With HSEsol, we obtain for blue gold (AuIn2) a bulk modulus B of 75 GPa.
Calculations on dhcp La (space group P63/mmc) with PET-OMat, Reuss's bound at 300 K, on a structure that the potential relaxed and DFT didn't yield a bulk modulus B of 22 GPa. In the lab, it shows a bulk modulus of 27.9 GPa (α, dhcp).
Calculations on stibnite (antimony(III) sulfide) with revPBE+D3, Reuss's bound, as under hydrostatic pressure yield a bulk modulus B of 38 GPa. Experimentally, it has a bulk modulus of 26.9 GPa.
With r²SCAN+rVV10, we obtain for rutile nickel difluoride a bulk modulus B of 129 GPa. Experiment gives it a bulk modulus of 120.7 GPa (adiabatic).
Calculations on alunite (KAl3(SO4)2(OH)6) with revPBE+D3 yield a bulk modulus B of 62 GPa.
Calculations on Re2P (space group Pnma) with optB86b-vdW yield a bulk modulus B of 308 GPa. As measured, it has a bulk modulus of 304 GPa (powder).
With r²SCAN0, Reuss's bound, as under hydrostatic pressure, we obtain for tetragonal zircon BiVO4 (space group I41/amd) a bulk modulus B of 128 GPa. Measurements on BiVO4 (C2/c) find a bulk modulus of 150 GPa.
With PBEsol, we obtain for β-brass (CuZn) (space group Pm-3m) a bulk modulus B of 138 GPa. Experimentally, CuZn (Pm-3m) has a bulk modulus of 116.2 GPa (298 K, adiabatic).